Calculations on Ta$_{4}$NbMo$_{3}$C$_{6}$ (space group Pm) with PBEsol yield a near-Fermi-level density of states (DOS, window half-width ≈ 0.4 eV) of 0.387 states/eV per atom and an enthalpy of mixing ΔH$_{mix}$ from the R3m end members Ta$_{2}$Nb$_{2}$C$_{3}$ and Ta$_{2}$Mo$_{2}$C$_{3}$ of -44.18 meV atom⁻¹. With PBEsol, we obtain for RuCoNi$_{2}$PtAl$_{5}$ (space group Amm2) a near-Fermi-level density of states (DOS, window half-width ≈ 0.4 eV) of 0.431 states/eV per atom, a spin polarization near E$_{F}$ of -2.70 % and a highest spin moment of any atom of 0.621 μB. With PBEsol, we obtain for NbWO$_{4}$ (space group P$\bar{4}$2$_{1}$m) a near-Fermi-level density of states (DOS, window half-width ≈ 0.4 eV) of 0.381 states/eV per atom. With r2SCAN, we obtain for a C$_{i}^{0}$ center in FePtNi (space group Cm) (36-atom cell) a near-Fermi-level density of states (DOS, window half-width ≈ 0.4 eV) of 0.737 states/eV per atom, a spin polarization near E$_{F}$ of -56.68 %, a total spin magnetic moment of the cell of 48.95 μB and a highest spin moment of any atom of 3.263 μB. Calculations on a Pb$_{Al}$ center in CaF2-type PtAl$_{2}$ (1 in 16) with LDA yield a near-Fermi-level density of states (DOS, window half-width ≈ 0.4 eV) of 0.388 states/eV per atom. Calculations on Co$_{3}$Cu (space group C2/m) with LAK yield a near-Fermi-level density of states (DOS, window half-width ≈ 0.4 eV) of 0.633 states/eV per atom, a spin polarization near E$_{F}$ of -60.56 % and a highest spin moment of any atom of 1.908 μB. Calculations on WTe$_{2}$ (space group Pmn2$_{1}$) with LDA yield a near-Fermi-level density of states (DOS, window half-width ≈ 0.4 eV) of 0.298 states/eV per atom. Calculations on MoSi2-type Hf2Cu (space group I4/mmm) (under -1% of biaxial strain in the (001) plane) with r2SCAN yield a near-Fermi-level density of states (DOS, window half-width ≈ 0.4 eV) of 0.496 states/eV per atom. With rev-vdW-DF2, we obtain for an I$_{Te}$ center in Hf$_{2}$S$_{2}$SeTe (space group P3m1) (1 in 4) a near-Fermi-level density of states (DOS, window half-width ≈ 0.4 eV) of 0.297 states/eV per atom. Calculations on rutile CrO2 (space group P42/mnm) with PBEsol yield a near-Fermi-level density of states (DOS, window half-width ≈ 0.4 eV) of 0.345 states/eV per atom, a spin polarization near E$_{F}$ of 97.53 % and a highest spin moment of any atom of 2.064 μB. Calculations on the (010) surface of MnP-type PtSi (5.4 Å film) with PBE yield a near-Fermi-level density of states (DOS, window half-width ≈ 0.4 eV) of 0.434 states/eV per atom. With LDA, we obtain for B2 IrAl (space group Pm$\bar{3}$m) (remark: doubtful) a near-Fermi-level density of states (DOS, window half-width ≈ 0.4 eV) of 0.250 states/eV per atom. Calculations on a P$_{C}$ center (site 3 of 3) in GeSi$_{8}$C$_{3}$ (space group P3m1) (1 in 9) with GFN1-xTB (tight binding) yield a near-Fermi-level density of states (DOS, window half-width ≈ 0.4 eV) of 0.200 states/eV per atom. Calculations on a Nb$_{Ta}^{0}$ center in ordered Ta$_{0.5}$Nb$_{0.5}$C (space group R$\bar{3}$m) (28-atom cell) with PBEsol yield a near-Fermi-level density of states (DOS, window half-width ≈ 0.4 eV) of 0.329 states/eV per atom. Calculations on Ta$_{2}$WMoAl$_{12}$ (space group Pmmm) with LAK (remark: doubtful) yield a near-Fermi-level density of states (DOS, window half-width ≈ 0.4 eV) of 0.339 states/eV per atom. Calculations on Ge$_{7}$C (space group P$\bar{4}$3m) with PBE yield a near-Fermi-level density of states (DOS, window half-width ≈ 0.4 eV) of 0.130 states/eV per atom and a ΔE$_{mix}$ vs. Fd$\bar{3}$m C and Fd$\bar{3}$m Ge of 304.0 meV atom⁻¹. With PBEsol, we obtain for Pd3NiGe2Si2 (space group Pm) a near-Fermi-level density of states (DOS, window half-width ≈ 0.4 eV) of 0.281 states/eV per atom. Calculations on a Ti$_{Zr}$ center in cubic ZrN (1 in 16) with PBEsol yield a near-Fermi-level density of states (DOS, window half-width ≈ 0.4 eV) of 0.320 states/eV per atom. Calculations on CsCl-type AuZn with PBEsol yield a near-Fermi-level density of states (DOS, window half-width ≈ 0.4 eV) of 0.235 states/eV per atom. Calculations on an In$_{Ta}$ center in TaSnSe$_{4}$ (space group P$\bar{3}$m1) (1 in 4) with rev-vdW-DF2 yield a near-Fermi-level density of states (DOS, window half-width ≈ 0.4 eV) of 0.263 states/eV per atom. With rev-vdW-DF2, we obtain for ordered Hf$_{0.75}$Zr$_{0.25}$N (space group Pmmm) a near-Fermi-level density of states (DOS, window half-width ≈ 0.4 eV) of 0.294 states/eV per atom. With PBEsol, we obtain for V$_{2}$TaNbO$_{8}$ (space group Pmm2) a near-Fermi-level density of states (DOS, window half-width ≈ 0.4 eV) of 0.319 states/eV per atom, a spin polarization near E$_{F}$ of 65.40 %, a highest spin moment of any atom of 1.580 μB and an enthalpy of mixing ΔH$_{mix}$ from the Pmma end members VNbO$_{4}$ and VTaO$_{4}$ of -2.462 meV atom⁻¹. With PBEsol, we obtain for a neutral N vacancy (site 4 of 4) in HfZr5N6 (space group P2/m) (24-atom cell) a near-Fermi-level density of states (DOS, window half-width ≈ 0.4 eV) of 0.326 states/eV per atom. Calculations on AuMnSn (space group F-43m) with LDA yield a near-Fermi-level density of states (DOS, window half-width ≈ 0.4 eV) of 0.284 states/eV per atom, a spin polarization near E$_{F}$ of 38.41 % and a highest spin moment of any atom of 3.844 μB. Experimentally, it has an ordered moment of 3.8 μB (for Mn). With r2SCAN, we obtain for a v$_{V}^{0}$ center (site 1 of 2) in HfTiV$_{2}$O$_{8}$ (space group Cmm2) (24-atom cell) a near-Fermi-level density of states (DOS, window half-width ≈ 0.4 eV) of 0.240 states/eV per atom, a spin polarization near E$_{F}$ of -45.43 %, a total spin magnetic moment of the cell of 0.963 μB and a highest spin moment of any atom of 0.170 μB. Calculations on Ga substituting for Si in C54 TiSi2 (space group Fddd) (25% Ga) with PBE yield a near-Fermi-level density of states (DOS, window half-width ≈ 0.4 eV) of 0.532 states/eV per atom. Calculations on HfTiSe$_{2}$Te$_{2}$ (space group P2/m) with PBE+D3(BJ) yield a near-Fermi-level density of states (DOS, window half-width ≈ 0.4 eV) of 0.333 states/eV per atom. With optB88-vdW, we obtain for an O$_{N}$ center (next to 2 Nb and 4 Ta) in ordered Ta$_{0.5}$Nb$_{0.5}$N (space group Pmm2) (12.5% O) (remark: doubtful) a near-Fermi-level density of states (DOS, window half-width ≈ 0.4 eV) of 0.159 states/eV per atom. With r2SCAN, we obtain for Al$_{5}$NbC$_{6}$ (space group C2/m) a near-Fermi-level density of states (DOS, window half-width ≈ 0.4 eV) of 0.467 states/eV per atom. With LDA, we obtain for a Ti$_{Ta}$ center in Ta$_{2}$VC$_{3}$ (space group C2/m) (1 in 10) a near-Fermi-level density of states (DOS, window half-width ≈ 0.4 eV) of 0.415 states/eV per atom. Calculations on a sheet of HfTaS2Te2 with PBEsol (remark: doubtful) yield a near-Fermi-level density of states (DOS, window half-width ≈ 0.4 eV) of 0.451 states/eV per atom. Calculations on Pt2BiSn (space group P-6m2) with AM05 yield a near-Fermi-level density of states (DOS, window half-width ≈ 0.4 eV) of 0.413 states/eV per atom.